Compound, Symmetry, System, Functional, Remark, Result, lab value
36H-SiC, -, -, PET-OMAD-S+D3(BJ) (machine-learned potential), -, average volume per atom 10.2 Å3/atom, volume 10.33 Å³/atom (diffraction)
Cu3Co2Mo3, No. 155, -, PBEsol+DMFT, -, theoretical band-gap energy 0.00 eV, -
CaAg2S2, P-3m1, at 10 GPa, evGW@r2SCAN, -, theoretical band-gap energy 2.27 eV, -
C14H12F12I2N2, No. 2, 6 GPa, HISS, doubtful, effective mass of electrons 4.84 m₀, -
Sc2Sr3O6, No. 139, -, GGA-PBEsol, -, incompressibility 112 GPa, -
AlAuV2, No. 139, -, GGA-PBEsol, -, lowest optical phonon frequency at Γ (imaginary shown as negative) 150.7 cm⁻¹, -
Al2Ta2Ti, No. 127, -, r²SCAN, -, "C33 235.3 GPa; C44 147.6 GPa; ν_VRH 0.227; longitudinal acoustic velocity (polycrystalline average) 5.790 km/s; speed of sound (shear waves, polycrystal) 3.440 km/s; Debye temperature ΘD from the average sound velocity 443.2 K", -
Zn2MgO3, No. 164, -, vdW-DF-cx, -, E_form -2.05 eV atom⁻¹, -
IrTiGe, No. 189, -, GGA-PBEsol, -, average volume per atom 15.0 Å3/atom, -
La2YIn3Se6, C2/m, -, optB88-vdW, -, harmonic average of the effective mass of holes over crystal directions 0.286 m₀, -
W2NbS5Se, No. 156, -, rev-vdW-DF2, -, average volume per atom 18.6 Å3/atom, -
HfTiNbPb, P4mm, -, GGA-PBEsol, -, D(E) averaged from about 0.2 eV below to about 0.2 eV above EF 0.703 states/eV per atom; mean carrier speed at the Fermi energy 3.744 10⁵ m/s; G_VRH 52.27 GPa; E_VRH 137.1 GPa; C11 177.5 GPa; C12 106.8 GPa, -
Cu3Mo4, No. 69, uniaxially strained by +1.2% along [001], PET-OMAD-S (machine-learned potential), -, average volume per atom 13.8 Å3/atom, -
NiCoFe5, No. 160, +4.5% biaxial strain parallel to (10-10), PBEsol+DMFT, -, largest instantaneous d-shell magnetic moment 2.252 μB; effective mass enhancement 2.865, -
AuPdV2S4, No. 164, -, r²SCAN, -, lattice constant a 3.176 Å; lattice parameter c 15.01 Å; volumetric mass density 6.756 g/cm3; ⟨dNN⟩ 2.314 Å, -
MoZrTi2Se8, No. 12, -, rVV10, -, average volume per atom 23.1 Å3/atom, -
ReMo3Se4Te4, No. 6, uniaxially strained by -0.5% along [010], rev-vdW-DF2, -, average volume per atom 22.7 Å3/atom, -
Fe3Zn2Ge, No. 166, uud spin arrangement, LDA, -, D(E) averaged from about 0.2 eV below to about 0.2 eV above EF 1.372 states/eV per atom; spin polarization near EF -20.87 %; largest single-site spin moment (m_max) 1.492 μB; total energy with respect to the ferromagnetically initialised state 185.9 meV per Fe atom, -
TaS2, Pa-3, -, HSE12s, -, theoretical band-gap energy 0.00 eV, -
ordered Mg0.5Zn0.5Na2SiSe4, No. 38, 1 GPa, HSE, -, theoretical band-gap energy 2.26 eV, -
BiLaPb2O6, No. 12, -, GGA-PBEsol, -, harmonic average of the effective mass of holes over crystal directions 1.237 m₀; G_VRH 37.86 GPa; E_VRH 99.24 GPa; ν_VRH 0.311; longitudinal acoustic velocity (polycrystalline average) 3.960 km/s, -
C6ClI2N3O6, No. 5, -, HSE06+D3(BJ), doubtful, effective mass of electrons 4.87 m₀, -
Au2USi2, No. 129, -, r²SCAN, not the ground state, theoretical band-gap energy 0.00 eV, "Au2USi2 (I4/mmm): band gap 0 eV (a metal, no gap)"
Co4AgPd, P4/mmm, -, LDA, -, net magnetic moment μ 1.15 Bohr magnetons per atom, -
GaRu2V, No. 131, -, MS0, -, E_form -0.56 eV atom⁻¹, -
hexagonal diamond (C), -, -, GGA-PBEsol, -, theoretical band-gap energy 3.05 eV, "C (diamond, Fd-3m): band gap 5.48 eV (CVD)"
NiTaSrAs2, No. 119, -, HSE, doubtful: it includes the strain energy of another functional's geometry, E_form -0.72 eV atom⁻¹, -
V2PbSrO8, No. 147, -, HSE06+BSE, -, Eb^exc of the direct-exciton ground state 1.083 eV; first bright exciton energy EX 2.965 eV; n at 589 nm including e–h interaction 2.156, -
ordered Hf0.8Ti0.2S0.2Se1.8, No. 156, -, r2SCAN+D3(BJ), -, E_form -1.51 eV atom⁻¹, -
Hf2ZnAl, Amm2, -, HSE, -, D(E) averaged from about 0.2 eV below to about 0.2 eV above EF 0.483 states/eV per atom; mean carrier speed at the Fermi energy 5.897 10⁵ m/s, -
Pt3Zn3Rh2, No. 21, -, r²SCAN, -, E_form -0.33 eV atom⁻¹, -
CuInBaS3, No. 63, -, HSE, -, theoretical band-gap energy 1.47 eV, -